First-principles data

compound	space group	functional	volume [Å³ per atom]	lab value
BaAgSbSe3	P21/m	LDA	26.2	-
La2CoPtGe4	Amm2	r²SCAN	20.2	-
MgYRh4Sb2	R-3m	r²SCAN	17.4	-
Ti9Al3C2N	P-3m1	r²SCAN	14.3	-
W3OsS4	P-1	PBEsol	15.6	-
Au2Sn3	P63/mmc	PET-MAD-S 1.6 (machine-learned potential)	24.3	-
Pd2CuSn	Pmmm	r²SCAN	15.4	-
Cs2PtF4BrCl	I4mm	HSE06	25.0	-
Pd7Ag2	P-31m	SevenNet-l3i5 (machine-learned potential)	15.9	-
MoPt5Cu4	P4/mmm	r²SCAN	13.8	-
In2Ga4Te3S3	Cm	LDA	25.6	-
La6CuAuAl6Si4	P-62m	PBEsol	21.7	-
Pd2AgSn8	C2/m	PET-OMAD-S (machine-learned potential)	23.3	-
Y3TiO6	R3	MACE-MPA-0 (machine-learned potential)	13.6	-
Ba2ThCu2Se5	C2/m	PBEsol	25.5	-
Hf2PtSe4S2	Cm	HSE06+D3	23.4	-
Ag4Tl4S6TeSe	P1	r²SCAN	27.1	-
La2Al4SnSi3	Amm2	HSE06	20.6	-
Hf4CoBi2	I4/mcm	PBEsol	21.7	-
Hf2CuGe2	C2/m	SevenNet-0 (machine-learned potential)	17.0	-
Ag4Co3IrTe8	R-3m	r²SCAN	25.7	-
Hf3TiSe8	P1	r²SCAN	22.2	-
chalcopyrite silver indium sulfide	I-42d	PBEsol	23.8	volume = 24.16 Å³/atom (diffraction)
ThCuPO	P4/nmm	r2SCAN+D4	15.6	-